## SnC$_7$ (space group P$\bar{4}$3m)
PBE0@PBE results
calculated smallest direct gap: 3.113 eV

## BSbGaAl$_2$As$_5$ (space group R3m)
PET-OMat-S (machine-learned potential) results
elastic constant C11: 85.19 GPa
elastic constant C12: 44.14 GPa
elastic constant C13: 32.97 GPa
elastic constant C33: 99.01 GPa
elastic constant C44: -126.1 GPa

## RbZrFeAs$_2$ (space group I$\bar{4}$m2), spin-paired calculation
DFT-PBE results
remark: doubtful: it includes the strain energy of another functional's geometry
energy relative to the ferromagnetic start: 878.6 meV per Fe atom

## CuAu-ordered In$_{0.5}$Ga$_{0.5}$Sb, biaxial ε$_∥$ = +1%, (001) plane
DFT-PBEsol results
strain normal to the (001) plane: -1.015 %

## VO2(B) (space group C2/m)
DFT-PBE results
density of states within about 0.4 eV of the Fermi level: 0.418 states/eV per atom
spin polarisation near the Fermi level: 92.46 %
largest spin moment on one atom: 1.161 μB

## CoPtNi4Cu2 (space group P3m1), at 5 GPa
DFT-PBEsol results
net moment: 0.5 μB per atom

## RbNi$_4$Sn$_6$ (space group Fddd)
DFT-PBE results
volume: 21 Å³ per atom

## ordered SnTe$_{0.5}$Se$_{0.5}$ (space group P4/mmm), in the unit cell of Pb$_2$TeSe
rev-vdW-DF2 results
mean distance to the nearest neighbour: 3.178 Å
mean distance from the Sn site to its 6 nearest neighbours: 3.178 Å

## NiCu$_2$Zn (space group P4/mmm)
DFT (LDA) results
remark: doubtful
mean Fermi velocity: 6.535 10⁵ m/s

## La$_2$MnScO$_6$ (space group P4/mmm), pressure: 3 GPa
DFT-PBEsol results
remark: doubtful
largest spin moment on one atom: 3.012 μB

## HfZr$_2$SnO$_8$ (space group Amm2)
DFT-PBE results
energy of formation: -3.0 eV per atom

## LiCo2Sn6 (space group P4/mbm)
DFT-PBE results
volume: 20 Å³ per atom

## alabandite (manganese sulfide)
DFT-r2SCAN results
remark: not the ground state
density of states within about 0.2 eV of the Fermi level: 0.265 states/eV per atom
mean Fermi velocity: 4.575 10⁵ m/s
spin polarisation near the Fermi level: 35.17 %
largest spin moment on one atom: 4.330 μB
expt.: ordered moment 5 μB (α, for Mn, 4.2 K)

## ordered In$_{0.5}$Ga$_{0.5}$P$_{0.25}$Sb$_{0.25}$As$_{0.5}$ (space group C2), +1% [010] uniaxial strain
DFT-PBE results
longest distance from P to its first shell of neighbours: 2.593 Å
mean transverse strain: -0.317 %

## MoAlN$_2$ (space group P3m1)
PET-OMAD-S (machine-learned potential) results
shear modulus (Hill average): 43.00 GPa
Young's modulus (Hill average): 121.6 GPa
elastic constant C11: 321.0 GPa
elastic constant C12: 208.7 GPa
elastic constant C13: 142.6 GPa
elastic constant C33: 492.2 GPa

## Ca2TiMnO6 (space group P4/mmm), at 4 GPa
revPBE results
remark: not the ground state
net moment: 0.3 μB per atom

## hcp ruthenium (space group P6$_3$/mmc), biaxial ε$_∥$ = +2.25%, (10$\bar{1}$0) plane
rSCAN results
volume: 14 Å³ per atom
expt.: unstrained Ru (P63/mmc): volume 13.57 Å³/atom (diffraction)

## Zr$_3$CN$_2$ (space group C2/m), in the unit cell of Ti$_3$CN$_2$
DFT-PBEsol results
density of states within about 0.4 eV of the Fermi level: 0.225 states/eV per atom

## tetragonal lanthanum oxyfluoride, -3.6% [110] uniaxial strain
DFT-PBEsol results
lattice constant a: 3.982 Å
lattice constant c: 5.834 Å
density: 6.249 g/cm³
mean distance to the nearest neighbour: 2.435 Å
shortest distance from F to its first shell of neighbours: 2.586 Å
longest distance from F to its first shell of neighbours: 2.917 Å
expt.: unstrained LaOF (phase not stated): density 6.02 g/cm³; unstrained LaOF (γ, PbFCl type, P4/nmm): a = 4.091, c = 5.852 Å

## Ba$_2$NbSnO$_6$ (space group P4/mmm), biaxial ε$_∥$ = -0.75%, (001) plane
DFT-PBEsol results
remark: doubtful
shortest distance from O to its first shell of neighbours: 1.982 Å
longest distance from O to its first shell of neighbours: 2.187 Å

## potassium dithioferrate (space group C2/c)
DFT-PBEsol results
net moment: 0.0 μB per atom

## GdScO3 (space group Pnma)
HSEsol results
largest spin moment on one atom: 6.857 μB

## ordered Sn$_{0.25}$Si$_{0.75}$O$_2$ (space group Pmm2), +1% [001] uniaxial strain
rigid-ion Morse (force field) results
volume: 9 Å³ per atom

## ordered Ga$_{0.5}$Al$_{0.5}$P$_{0.5}$Sb$_{0.5}$ (space group Pmm2)
DFT-PBEsol results
lowest optical phonon at the zone centre (negative if imaginary): 72.69 cm⁻¹

## MnFe$_2$Pt (space group Pmm2), biaxially strained by +3% in the (100) plane, cell otherwise fixed
DFT-PBE results
density of states within about 0.2 eV of the Fermi level: 0.776 states/eV per atom
spin polarisation near the Fermi level: -43.93 %
largest spin moment on one atom: 3.519 μB

## PbHgS$_2$ (space group R$\bar{3}$m)
rSCAN results
energy of formation: -0.4 eV per atom

## NbSSe, sheet
DFT-PBE results
density of states within about 0.2 eV of the Fermi level: 0.765 states/eV per atom

## LaYSe$_3$ (space group P3m1)
DFT-PBEsol results
hole mass (harmonic mean over directions): 0.302 m_e
shear modulus (Hill average): 14.39 GPa
Young's modulus (Hill average): 39.77 GPa
elastic constant C11: 82.99 GPa
elastic constant C12: 57.87 GPa

## ZrSn$_3$S$_8$ (space group R$\bar{3}$m), biaxially strained by +1.5% in the (0001) plane, cell otherwise fixed
DFT-PBE results
remark: doubtful
hole mass (harmonic mean over directions): 1.065 m_e

## Ti7Nb2 (space group P-6m2), -1.6% uniaxial strain along [0001]
DFT-PBE results
density of states within about 0.2 eV of the Fermi level: 1.303 states/eV per atom
energy relative to the unstrained cell: 3.356 meV/atom
uniaxial stress, positive in tension: -3.364 GPa

## L12 yttrium trialuminide
DFT-r2SCAN results
density: 3.694 g/cm³
mean distance to the nearest neighbour: 3.000 Å
lattice constant a: 4.242 Å
mean distance from the Al site to its 12 nearest neighbours: 3.000 Å
expt.: YAl3 (phase not stated): density 3.613 g/cm³ (X-ray density)

## W3Ti2 (space group Fmmm)
DFT-PBE results
density: 13.07 g/cm³
mean distance to the nearest neighbour: 2.736 Å
lattice constant a: 3.174 Å
lattice constant b: 4.548 Å
lattice constant c: 22.80 Å
mean distance from the Ti site to its 8 nearest neighbours: 2.807 Å